Computed values

rhombohedral germanium telluride, under +1.8% shear between [11-20] and [1-100]
functional: GGA-PBEsol
lowest optical phonon frequency at Γ (imaginary shown as negative): 73.91 1/cm
orientation-averaged phonon thermal conductivity at 300 K: 3.884 W m⁻¹ K⁻¹
κ<sub>ph</sub>(300 K) perpendicular to the c axis: 4.247 W m⁻¹ K⁻¹
c-axis lattice thermal conductivity at 300 K: 3.157 W m⁻¹ K⁻¹
orientation-averaged phonon thermal conductivity at 300 K for isotopically pure material: 3.970 W m⁻¹ K⁻¹
measured: GeTe (R3m): thermal conductivity 3 W/(m K) (1e+21 carriers per cm³, 300 K, lattice part, pristine, p-type); unstrained GeTe (R3m): thermal conductivity 1.75 W/(m K) (polycrystal, 295 K, less the electrons' part, laser flash), thermal conductivity 8 W/(m K) (300 K)

AsFCl2 [Cm], at 3 GPa
functional: r2SCAN+D3(BJ)
lowest optical phonon frequency at Γ (imaginary shown as negative): 84.38 1/cm

BiCuO<sub>2</sub> [P6<sub>3</sub>/mmc]
functional: GGA-PBEsol
lowest optical phonon frequency at Γ (imaginary shown as negative): 19.78 1/cm

MgLa<sub>2</sub>InN [P4/mmm]
functional: HSE
lowest optical phonon frequency at Γ (imaginary shown as negative): 39.02 1/cm

SrO<sub>3</sub> [Aea2], at a pressure of 5 GPa
functional: r²SCAN
lowest optical phonon frequency at Γ (imaginary shown as negative): 61.90 1/cm
average ε<sub>∞</sub>: 2.952
isotropically averaged refractive index n(λ → ∞): 1.718

Y2Ni2Te [P-6m2], +2% biaxial strain in the (0001) plane
functional: HSE
lowest optical phonon frequency at Γ (imaginary shown as negative): 70.95 1/cm

La<sub>4</sub>Ag<sub>3</sub>Zn [P4/mmm], at a pressure of 8 GPa
functional: PET-OMat-S (machine-learned potential)
lowest optical phonon frequency at Γ (imaginary shown as negative): 44.71 1/cm

InGa<sub>2</sub>AuAs<sub>4</sub> [Pmm2]
functional: MACE-MPA-0 (machine-learned potential)
lowest optical phonon frequency at Γ (imaginary shown as negative): 43.43 1/cm